First-principles data

PbHgBa (P-6m2) was studied in r²SCAN, where its formation energy equals -0.62 eV per atom.

ZrCa3NaSe5 (P-1) was studied in r²SCAN+rVV10 (remark: the magnetic order is undecided), where its largest atomic moment equals 0.44 μB, its magnetisation equals 0.00 T, its size of the spin polarisation at Fermi level equals 0.0 % and its lead of parallel spins over the best other order equals 0.0 meV per magnetic atom.

IrYSi (P63/mmc) was studied in GGA-PBE, where its volume equals 19.8 Å³ per atom.

α-germanium telluride (R3m) was studied in r²SCAN+D4, where its net magnetic moment equals 0.00 μB per atom.

MgNiBr4 (R-3m) was studied in r²SCAN+rVV10, where its formation energy equals -1.19 eV per atom.

Within GGA-PBE, Ba2NH (R-3m) is found to have a volume of 24.2 Å³ per atom. Experimentally, Ba2NH (R-3m) has a volume of 23.97 Å³/atom (293 K, diffraction).

Within GGA-PBE, SiAs2O4F2 (P1) is found to have a volume of 21.0 Å³ per atom.

CsH (Fd-3m) was studied in HSE06, where its calculated band gap equals 2.40 eV. Experimentally, CsH (Fm-3m) has a band gap of 4.4 eV (at zero pressure).

Al3FeO6 (R3) was studied in Slack's formula on r²SCAN+U's elastic constants, where its lattice thermal conductivity at 300 K by Slack's formula equals 33.7 W/(m K).

AlBeMn4V2 (P4/nmm) was studied in r²SCAN, where its calculated band gap equals 0.00 eV.

ScMoReOs (F-43m) was studied in r²SCAN, where its volume equals 15.6 Å³ per atom.

CrRb2F4 (P4/mmm) was studied in r²SCAN+U, where its density equals 3.37 g/cm³ and its energy above competing phases equals 82 meV/atom.

C2H5O3Br (P1) (spin-unpolarized) was studied in r²SCAN+D4, where its formation energy equals -0.61 eV per atom.

Within GGA-PBE, Na2TeO3 (sodium tellurite) (P31) is found to have a net magnetic moment of 0.00 μB per atom.

Within r²SCAN, Zn3NiBa6 (C2/m) is found to have a formation energy of -0.07 eV per atom.

BiRa3O3Br3 (R3m) was studied in r²SCAN+rVV10, where its volume equals 30.3 Å³ per atom.

Rh4Y13Sb9Te4 (R3) was studied in r²SCAN, where its volume equals 27.7 Å³ per atom.

Within r²SCAN+U, BaDy2NiO5 (Immm) (remark: 4f moments left out) is found to have a largest atomic moment of 1.60 μB, a magnetisation of 0.00 T and a lead of parallel spins over the best other order of -58 meV per magnetic atom.

Within an optimally tuned hybrid, ordered Na0.5Li0.5F (Fd-3m) is found to have a calculated band gap of 13.44 eV.

CdLi2Ge (Fm-3m) was studied in r²SCAN, where its shear modulus equals 15 GPa and its Young's modulus equals 41 GPa.

Within r²SCAN, MnNbH7 (C2/c) is found to have a formation energy of 0.01 eV per atom.

Zn4B6O13 (I-43m) was studied in GW (G₀W₀@r²SCAN), where its calculated band gap equals 6.60 eV. When it is measured, the band gap is 5.8 eV.

Within r²SCAN, ordered Cs0.5Li1.5HgS2 (I-4m2) is found to have a volume of 23.1 Å³ per atom.

KRhC2N2 (Cmcm) was studied in r²SCAN, where its formation energy equals -0.24 eV per atom.

Within r²SCAN+U, CoCrHTeO6 (Pc) is found to have a volume of 9.9 Å³ per atom.

CrLi4F6 (Cmmm) was studied in r²SCAN+U, where its volume equals 9.9 Å³ per atom.

Within HSEsol, ZnCd2Cs3As3 (P-62m) is found to have a volume of 32.5 Å³ per atom.

Within r²SCAN+U, Y2Cr3O12 (yttrium chromate(VI)) (I-4) (spin-unpolarized) is found to have a calculated band gap of 2.82 eV.

Within GGA-PBE, Rb3BO3 (rubidium orthoborate) (Cmcm) is found to have a formation energy of -1.83 eV per atom.

foordite (tin niobate) was studied in r²SCAN, where its share of Sn s in the valence edge equals 43 %.

Within GGA-PBE, Sn2CoFe5 (Amm2) is found to have a net magnetic moment of 1.63 μB per atom.

Within r²SCAN, RuLi4O4 (C2/m) is found to have a formation energy of -1.81 eV per atom.